According to vdW-DF2, monoclinic Co-Ni-Al compound CoNiAl2 [#4] has a DOS near EF (about ±0.2 eV) of 0.746 states/eV per atom.

At the PBEsol level, the neutral point defect V_P (next to 1 Al, 2 Ga and 1 In) in monoclinic indium gallium aluminum phosphide In2Ga2AlP5 [#8] (30-atom cell, from the pure elements) shows an E_f of 3.2 eV.

At the PBEsol level, the (001) surface of theta-Al2O3 [C2/m] (5.5 Å film) shows a calculated band gap of 3.0 eV. Experimentally, bulk Al2O3 (θ, C2/m) has a band gap of 7.4 eV.

According to r2SCAN, tetragonal ZrTiCN [#99] has a ΔHf of -1.5 eV per atom.

According to PBE, Ge substituting for Al (site 2 of 2) in ScAlN2 [C2/m] (1 in 6) has a unit-cell parameter a of 15.92 Å, a unit-cell parameter b of 3.059 Å, a cell parameter along the c axis of 5.356 Å, a doped-site bond distance d_avg, averaged over the 6 nearest neighbours of 2.165 Å and a relative variation of the volume per atom of 1.298 %.

According to MACE-MPA-0 (machine-learned potential), the (010) face of monoclinic ordered Hf0.5Ti0.5Si [#11] (5.6 Å film) has an E_surf of 1.8 J m⁻².

At the AM05 level, a (100) film of MgZn (about 8 Å thick ({11-20} on the underlying hexagonal axes), with Al for the outermost Mg) shows a work function of 4.1 eV.

At the PBE level, the (10-10) face of hexagonal manganese niobium carbide MnNbC2 [#194] (9.8 Å film) (remark: doubtful) shows a work function of 4.4 eV.

At the r2SCAN+D3(BJ) level, monoclinic Hg2TeO4 [#13] shows a mh* (harmonic average over directions) of 0.743 m0.

According to PBE, the point defect Al_Si in beta-trisilicon tetranitride (1 in 12) (remark: doubtful) has a total spin moment per cell of 0.374 μB and a maximum atom-resolved spin moment of 0.115 μB.

At the PBE+D3(BJ) level, the (001) face of tetragonal zinc antimonate (ZnSb2O6) [#136] (18.7 Å film) (remark: doubtful: it includes the strain energy of another functional's geometry) shows an E_surf of 2.0 J m⁻².

At the PET-OMAD-S (machine-learned potential) level, zinc blende Si0.5Ge0.5 shows a polycrystalline longitudinal sound velocity of 5.925 km/s, a shear sound speed (polycrystalline) of 3.427 km/s and an elastic Debye temperature θD of 409.1 K.

At the HSE06 level, the (11-20) face of rhombohedral AlBAs2 [#160] (3.7 Å film) shows a calculated lowest direct bandgap of 2.232 eV.

At the PBE level, the (0001) face of rhombohedral gallium monophosphide (GaP) [#166] (6.4 Å film) shows a mean nearest-neighbour (NN) spacing of 2.277 Å, a slab thickness between the outermost nuclei of 5.963 Å and a shortest interatomic distance d_min of 2.277 Å.

At the r2SCAN level, the (110) face of tetragonal ordered Ti0.5Zr0.5N [#123] (8.8 Å film) shows an E_surf of 1.5 J m⁻².

At the HSE06@PBE level, the (010) surface of In2AlP3 [Imm2] (12.2 Å film) shows an electron affinity of 3.8 eV.

According to PBE, Au [Fm-3m] has a DOS near EF (about ±0.4 eV) of 0.312 states/eV per atom, a G_VRH of 18.61 GPa, a Hill-averaged Young's modulus of 53.47 GPa, an elastic stiffness constant C11 of 155.1 GPa, an elastic stiffness constant C12 of 133.1 GPa and an elastic stiffness constant C44 of 26.45 GPa. Experiment gives it a shear modulus of 27 GPa (approximate value), a Young's modulus of 82.7 GPa (298 K), a C11 of 192.9 GPa (fcc, single crystal, 298 K), a C12 of 157 GPa (fcc) and a C44 of 41.95 GPa (single crystal, 293 K, adiabatic).

According to r2SCAN, the point defect Hg_B in zinc blende boron monophosphide [#216] (1 in 27) has an energy of substitution of 6.0 eV.

At the PBE0@PBE level, the (010) surface of Al2Se3 [Cc] (13.4 Å film) shows a calculated band gap of 3.6 eV. Experiment gives bulk Al2Se3 (Cc) a band gap of 3.1 eV.

At the SevenNet-l3i5 (machine-learned potential) level, the point defect N_C in rhombohedral titanium chromium carbide TiCrC2 [#166] (1 in 14) shows an energy of substitution of -1.5 eV.

At the r2SCAN level, orthorhombic tungsten molybdenum carbide WMoC [#18] shows a volume of 12 Å³/atom.

At the PBEsol level, hexagonal niobium molybdenum nitride NbMoN2 [#187] (remark: without LO-TO splitting) shows a top zone-centre optical mode of 643 cm^-1.

At the PET-OMat-S (machine-learned potential) level, trigonal HgPbSSe [#156] shows a volume of 34 Å³/atom.

At the PBEsol level, the (111) face of L12 NiFe3 (6.1 Å film) shows a net spin moment of 2.1 μB per atom.